Simulation summary

Task: estimate the PBE result for Pt3Si3BC in Amm2, orthorhombic.
Answer: volume 18.3 Å^3/atom

Task: estimate the GW (G₀W₀@PBE) result for indium monotelluride in P63/mmc, hexagonal (remark: doubtful: the step to a band edge, which was taken from another method's bands, may not hold here).
Answer: calculated energy band gap 0.66 eV
Experimentally, InTe (P63/mmc) has a band gap of 2.1 eV (film, 1 layer, scanning tunnelling spectroscopy).

Task: estimate the PBE result for Nb3TaAs2Sb2 in Cm, monoclinic.
Answer: volume 19.5 Å^3/atom

Task: estimate the MS2 result for InGaAlP3 in Imm2 (remark: doubtful).
Answer: electron band mass 0.37 m0

Task: estimate the rVV10 result for PtWSe4 in P2/m, monoclinic (under 1.5 GPa).
Answer: length of lattice vector a 5.516 Å, unit-cell edge length b 3.591 Å, c lattice constant 6.629 Å, mass density 8.789 g/cm^3, mean nearest-neighbour distance 2.565 Å and distance from selenium to the closest atom in its first coordination shell 2.552 Å

Q: What does PBE give for KYF4 in R-3m (+3% shear strain between [0001] and [1-100])?
A: The mean nearest-neighbour distance is 2.313 Å, the distance from fluorine to the closest atom in its first coordination shell is 2.158 Å and the longest F–neighbour distance in the first coordination sphere is 2.499 Å.

Task: estimate the PBEsol result for Ni5Cu3In4 in P3m1 (+1% uniaxial strain along [0001]).
Answer: DOS near EF (about ±0.4 eV) 0.548 states/eV per atom, E_strained − E_unstrained 0.804 meV atom⁻¹ and uniaxial stress σ (positive in tension) 1.884 GPa

Task: estimate the MACE-MPA-0 (machine-learned potential) result for La2PN in P4/mmm, tetragonal (same cell size and shape as Y2PN).
Answer: bulk modulus B0 179 GPa

Task: estimate the PBE result for WNb2 in P-3m1 (+1% biaxial strain in the (0001) plane, other dimensions held) (remark: without LO-TO splitting).
Answer: highest optical phonon frequency at Γ 205 1/cm

Task: estimate the r²SCAN result for Sr3Nb2S7 in C2/m (at 0.5 GPa).
Answer: volume 23.5 Å^3/atom

Task: estimate the PBE result for Mn2NiZnAl4 in Pmmm (-3% biaxial strain in the (001) plane).
Answer: longest Mn–neighbour distance in the first coordination sphere 2.724 Å and strain component in the direction normal to (001) 5.112 %

Task: estimate the PBE result for In2Ga2N3As in Cm.
Answer: length of lattice vector a 13.59 Å, unit-cell edge length b 3.467 Å, c lattice constant 6.337 Å, mass density 6.075 g/cm^3, mean nearest-neighbour distance 2.110 Å and lattice parameter β (conventional cell) 117.2 deg